Compound, Symmetry, Case, Functional, Remark, Result, measured
Nb2VS4, Pmma, -, r2SCAN, -, formation energy -1.37 eV atom⁻¹, -
SrZnNiO3, Pmc21, -, "PET-OMat, harmonic, on a structure that the potential relaxed and DFT didn't", -, "MLIP-predicted lowest ω_opt(Γ) (< 0 if imaginary) 18 cm⁻¹; highest Γ-point phonon frequency without LO-TO splitting (machine-learning potential) 606 cm⁻¹; lowest phonon frequency at cell-doubling wavevectors from a machine-learning potential (negative if imaginary) 9 cm⁻¹; largest imaginary phonon frequency from a machine-learning potential (given as negative, 0 if none) 0 cm⁻¹; maximum phonon frequency (machine-learning potential) 606 cm⁻¹; average phonon frequency from a machine-learning interatomic potential 263 cm⁻¹", -
Hf5BAs3, P63/mcm, -, r2SCAN, -, formation energy -0.95 eV atom⁻¹, -
MnFe6Ga, P-6m2, (20-21) surface plane, r2SCAN, -, γ_surf 2.06 J m⁻², -
InTi3N3, P4/nmm, -, r2SCAN, -, theoretical density 5.90 g cm⁻³; energy relative to the most stable decomposition products 103 meV per atom; crystal binding energy relative to isolated atoms 5.96 eV atom⁻¹; density of states at the Fermi level 0.39 per eV per atom, -
La2ZnNiS6, Pc, -, r2SCAN+rVV10, -, mean atomic volume 21.2 Å^3/atom, -
K4MnGa3O8(OH)4, P1, -, r2SCAN, -, formation energy -1.67 eV atom⁻¹, -
GdIn2O4, P21/m, -, r2SCAN, -, formation energy -2.38 eV atom⁻¹, -
TiGe2N4, P63/mmc, no spin, r2SCAN, -, formation energy -0.54 eV atom⁻¹, -
NdYSc2O6, P42/nmc, -, r2SCAN, -, formation energy -3.70 eV atom⁻¹, -
LaCu3Sb2, C2/m, no spin, r2SCAN+rVV10, -, formation energy -0.45 eV atom⁻¹, -
FeO, P42/mmc, -, r2SCAN+U, -, maximum local magnetic moment 3.40 μB; spontaneous magnetization 0.00 T; energetic preference for ferromagnetism over the lowest-lying alternative ordering -75 meV per magnetic atom, "FeO (Fm-3m): ordered moment = 4.03 μB (for Fe, for the composition Fe₀.₉₉O, at 8 K, by neutron diffraction, on a powder)"
SrLaMnSbO6, Pc, -, r2SCAN+U, -, "energy lowering from the trial's own spin structure to the most stable one found, whether collinear or non-collinear 0.0 meV per magnetic atom; non-collinear energy gain ΔE at fixed cell and atomic positions 0.0 meV per magnetic atom; noncollinear (NCL) energy gain ΔE vs. the lowest collinear (CL) state 0.0 meV per magnetic atom; energy lowering from the most stable planar or collinear to a non-coplanar spin structure 0.0 meV per magnetic atom; energy of the FM state above the lowest magnetic order (collinear or noncollinear) 14 meV per magnetic atom; μ₀M (noncollinearity allowed) 0.00 T", -
CsCuCoF6, C2/c, -, r2SCAN+U, -, maximum local magnetic moment 3.05 μB; spontaneous magnetization 0.00 T; energetic preference for ferromagnetism over the lowest-lying alternative ordering -33 meV per magnetic atom, -
LaCo2Ir2B4, P-4, -, r2SCAN, -, theoretical density 10.60 g cm⁻³; energy relative to the most stable decomposition products 90 meV per atom; crystal binding energy relative to isolated atoms 6.33 eV atom⁻¹; density of states at the Fermi level 0.26 per eV per atom, -
Mo5Si6O27, P-1, -, r2SCAN+rVV10, -, theoretical density 3.20 g cm⁻³; energy relative to the most stable decomposition products 53 meV per atom; crystal binding energy relative to isolated atoms 6.07 eV atom⁻¹, -
Co6Ni4Pd3Cu11, I4/mmm, -, r2SCAN, the magnetic order is undecided, maximum local magnetic moment 2.03 μB; spontaneous magnetization 0.57 T; Fermi-level spin polarization magnitude 42 %; energetic preference for ferromagnetism over the lowest-lying alternative ordering 0.0 meV per magnetic atom, -
La4CuO7, C2/m, (20-3) surface plane, r2SCAN, -, γ_surf 0.93 J m⁻², -
Os3Te, P63/mmc, -, r2SCAN, -, formation energy 1.04 eV atom⁻¹, -
KTlBiF6, P31c, -, r2SCAN, -, theoretical density 6.74 g cm⁻³; energy relative to the most stable decomposition products 17 meV per atom; crystal binding energy relative to isolated atoms 3.69 eV atom⁻¹, -
Ca3LaGaSb4, R3c, -, r2SCAN, -, mean atomic volume 31.5 Å^3/atom, -
CuCoSc2O5, P3m1, -, r2SCAN+U, -, calculated bandgap 0.43 eV, -
NiRuCl6, R-3, "double counting: following, kelvin: 600", PBEsol+DMFT at 600 K, -, share of the density of states projected onto magnetic ions at the poorer edge of that gap 0.00 %, -
Fe6GaGe, P4/mmm, -, r2SCAN, -, mean atomic volume 12.1 Å^3/atom, -
LaMn4C4, Cm, -, r2SCAN, -, theoretical density 6.47 g cm⁻³; crystal binding energy relative to isolated atoms 5.30 eV atom⁻¹; density of states at the Fermi level 0.449 per eV per atom, -
Ti4ON3, Pm-3m, -, r2SCAN, -, magnetic moment 0.00 μB/atom, -
La2TbTiO6, Pmc21, -, r2SCAN+U, 4f moments left out, maximum local magnetic moment 0.65 μB; spontaneous magnetization 0.00 T; energetic preference for ferromagnetism over the lowest-lying alternative ordering -4 meV per magnetic atom, -
Ho2Cr2O7, P1, -, r2SCAN+U, -, shear modulus μ 88 GPa; elastic modulus (E) 226 GPa, -
Ni2Sb2Se5, P63/mmc, -, r2SCAN+rVV10, -, theoretical density 6.33 g cm⁻³; energy relative to the most stable decomposition products 57 meV per atom; crystal binding energy relative to isolated atoms 3.49 eV atom⁻¹, -
Ba2MnO3, C2/c, -, derived from the RPA on the spins' coupling (on r2SCAN+U's orbitals), -, RPA stabilization energy of the lowest antiferro- or ferrimagnetic order over FM 97 meV per magnetic atom, -
Zn2SbN3, Imm2, -, r2SCAN, -, mean atomic volume 12.9 Å^3/atom, -
CoPd7Ga4, Pm, -, LDA, -, mean atomic volume 13.5 Å^3/atom, -